r2SCAN predicts that the (111) surface of SrLaSiO3N (Pnma) has a γ_surf of 1.19 J/m^2.
HSEsol gives tetragonal Cs16Ag8Bi7IBr48 (No. 87) a theoretical VBM–CBM gap of 0.93 eV.
r2SCAN+U+rVV10 gives CuNb2O6 (P21/c) an average volume per atom of 11.4 Å³/atom. Measurements on CuNb2O6 (Pbcn) find a volume of 11.26 Å³/atom (diffraction).
r2SCAN+rVV10 predicts that tetragonal HgZn6BeTe8 (No. 111) has a shear modulus of elasticity of 25 GPa and a Young's modulus of 64 GPa.
r2SCAN+rVV10 gives C5H6O2N2 (Ibam) a shear modulus of elasticity of 8 GPa and a Young's modulus of 22 GPa.
r2SCAN+rVV10 predicts that a neutral Te-site vacancy (V(Te)) in monoclinic La4GaTe3 (No. 13) (Te-rich) has an E_form of 4.66 eV.
r2SCAN gives Li2TiN2 (P42/nmc) an E_f of -1.16 eV atom⁻¹.
r2SCAN gives tetragonal Ba2AgGaO4(110) surface (No. 123) (remark: may be polar) a γ_surf of 1.54 J/m^2.
r2SCAN predicts that tetragonal Ca2Sc8Pt9 (No. 123) has a net magnetic moment μ of 0.00 μB/atom.
r2SCAN gives rhombohedral TiFeCoSi(11-20) surface (No. 166) a γ_surf of 2.35 J/m^2.
HSE06 gives orthorhombic Rb2Te3 (No. 71) a theoretical VBM–CBM gap of 1.25 eV.
r2SCAN predicts that orthorhombic MgPt2Ru2IrO12 (No. 65) has an E_f of -1.11 eV atom⁻¹.
HSE06 predicts that half-Heusler TaFeSb has a theoretical minimum vertical gap between the valence and conduction bands of 2.44 eV.
r2SCAN predicts that orthorhombic MnP2 (No. 58) has an E_f of -0.40 eV atom⁻¹.
r2SCAN predicts that monoclinic SrLaMgHfO5F(11-2) surface (No. 4) has a γ_surf of 1.20 J/m^2.
optB86b-vdW predicts that Er2GeI2 (R-3m) has an E_f of -1.24 eV atom⁻¹.
r2SCAN gives PdH (F-43m) a net magnetic moment μ of 0.00 μB/atom.
r2SCAN predicts that CuFeS2 (P-4m2) has a highest magnetic moment on any atom of 3.37 Bohr magnetons, a saturation magnetization of 0.00 T and a min(E_non-FM) − EFM of -411 meV per magnetic atom. Experimentally, CuFeS2 (chalcopyrite, tetragonal, I-42d) has an ordered moment of 3.23 μB (for Fe, 300 K, powder neutron diffraction).
r2SCAN+rVV10 gives orthorhombic Li10Ca5SnSi4S20 (No. 23) a mass density of 2.44 g cm⁻³ and a cohesive energy of the solid of 4.29 eV atom⁻¹.
r2SCAN gives tetragonal BaLa9Al2N8 (No. 99) a shear modulus of elasticity of 45 GPa and a Young's modulus of 114 GPa.
r2SCAN predicts that hexagonal TaMoN2(10-11) surface (No. 194) has a γ_surf of 2.48 J/m^2.
r2SCAN+rVV10 gives orthorhombic InS an average volume per atom of 23.8 Å³/atom. Measurements on it find a volume of 23.29 Å³/atom (diffraction).
r2SCAN predicts that hexagonal TiBeSi (No. 194) has a mass density of 3.74 g cm⁻³, a formation energy with respect to competing phases of 35 meV/atom, a cohesive energy of the solid of 4.93 eV atom⁻¹ and a Fermi-level density of states of 0.24 per eV per atom.
r2SCAN predicts that rhombohedral Ti4Ta4C7 (No. 160) (no spin) has a mass density of 9.82 g cm⁻³, a cohesive energy of the solid of 7.80 eV atom⁻¹ and a Fermi-level density of states of 0.259 per eV per atom.